compound	symmetry	functional	remark	ω_max(Γ) [1/cm]	lab value
YInO3	P6_3cm, no. 185	DFT (r2SCAN)	without LO-TO splitting	640	highest zone-centre phonon 611 cm⁻¹ (powder, 295 K, Raman)
Sc3VO6	R-3, no. 148	r2SCAN+U	without LO-TO splitting	697	-
Cu2SiTe3	Cc, no. 9	r2SCAN+rVV10	without LO-TO splitting	359	-
In2Ge2O7	Fd-3m	hybrid DFT (HSE06)	without LO-TO splitting	829	-
Sr3Al2O6	I4/mmm, no. 139	hybrid DFT (HSE06)	without LO-TO splitting	747	-
Si2ON2	Cmc21	DFT (r2SCAN)	without LO-TO splitting	1080	-
Ga2SeS	Pnma, no. 62	r2SCAN+rVV10	without LO-TO splitting	345	GaSe0.5S0.5 (alloy, layered hexagonal, P63/mmc): highest zone-centre phonon 340 cm⁻¹ (Raman spectroscopy)
CaNb2O4	Pbcm, no. 57	PBE0	without LO-TO splitting	734	-
orthorhombic BeSiN2	Pna2_1, no. 33	DFT (r2SCAN)	without LO-TO splitting	953	-
BaSrHfZrO6	F-43m	PBE0	without LO-TO splitting	845	-
polar orthorhombic HfO2	Pca2_1, no. 29	DFT (r2SCAN)	without LO-TO splitting	741	HfO2 (P21/c): highest zone-centre phonon 773 cm⁻¹ (Raman scattering)
ScAlCO	P63mc	hybrid DFT (HSE06)	without LO-TO splitting	834	-